First-principles data

Task: estimate the HSE06 result for dicopper sulfide (Cmcm, No. 63).
Answer: theoretical band gap 0.9 eV
Measurements on Cu2S (P21/c) find a band gap of 1.2 eV (indirect).

Task: estimate the HSE06 result for SrAs2O6 (P-31m, No. 162).
Answer: theoretical band gap 5.6 eV

Q: What does r2SCAN give for YTiSbO6 (P312)?
A: The theoretical band gap is 3.4 eV.

Task: estimate the r2SCAN result for wurtzite carborundum.
Answer: theoretical band gap 2.7 eV
In experiments on it, the band gap is 3.2 eV (2H).

Task: estimate the r2SCAN result for Zr6NbN8 (P4332, No. 212).
Answer: theoretical band gap 0.0 eV

Task: estimate the HSE06 result for YTaRu3OsSn2 (Pmm2, No. 25).
Answer: theoretical band gap 0.4 eV

Task: estimate the HSE06 result for PdPt2Se3 (P42/mbc, No. 135).
Answer: theoretical band gap 1.0 eV

Q: What does HSE06 give for Al6As4O15 (P-1, No. 2)?
A: The theoretical band gap is 5.3 eV.

Q: What does r2SCAN give for MnNi2Al3 (P4/mmm, No. 123)?
A: The theoretical band gap is 0.0 eV.

Task: estimate the DD-r2SCANH with spin-orbit coupling result for ZnAlIrO4 (Imma, No. 74).
Answer: theoretical band gap 3.3 eV

Q: What does r2SCAN+rVV10 give for InGaAl2Sb4 (P-42m, No. 111)?
A: The theoretical band gap is 0.6 eV.

Task: estimate the HSE06 result for Sn2Ge (Pnna, No. 52).
Answer: theoretical band gap 1.2 eV

Task: estimate the r2SCAN result for Li4ScTi3O8 (P-4m2).
Answer: theoretical band gap 0.0 eV

Q: What does HSE06 give for TlHg3Cd3GeAs3S12 (R3, No. 146)?
A: The theoretical band gap is 2.8 eV.

Task: estimate the r2SCAN result for Mg2InGa4 (Imm2).
Answer: theoretical band gap 0.0 eV

Q: What does optB86b-vdW give for Mg2Al2S5 (P-3m1, No. 164)?
A: The theoretical band gap is 2.1 eV.

Task: estimate the HSE06 result for Be2GeSiN4 (C2221).
Answer: theoretical band gap 5.9 eV

Q: What does r2SCANh give for SrGa2Te4 (Fddd, No. 70)?
A: The theoretical band gap is 1.7 eV.
Experiment gives SrGa2Te4 (I4/mcm) a band gap of 0.93 eV (powder, 295 K, diffuse reflectance).

Q: What does r2SCAN give for TiGeO4 (Pmmm, No. 47)?
A: The theoretical band gap is 1.9 eV.

Q: What does DD-RSH-CAM give for Mg4Ti3O10 (P-1, No. 2)?
A: The theoretical band gap is 6.3 eV.

Task: estimate the HSE06 result for silver indium molybdate (P2/c, No. 13).
Answer: theoretical band gap 3.3 eV
Measurements on AgInMo2O8 (phase not stated) find an optical gap of 2.25 eV (powder, nanostructure, hydrothermal nanosheets, from absorption edge, UV-vis diffuse reflectance).

Task: estimate the r2SCAN result for Bi2TeSe2 (P-3m1).
Answer: theoretical band gap 1.2 eV
As measured, Bi2TeSe2 (alloy, R-3m) has a band gap of 0.25 eV (ARPES at 10-80 K).

Q: What does HSEsol give for ZnSiSb2 (I-42d)?
A: The theoretical band gap is 1.2 eV.

Task: estimate the DD-RSH-CAM with spin-orbit coupling result for GeSi3 (P-4m2).
Answer: theoretical band gap 0.8 eV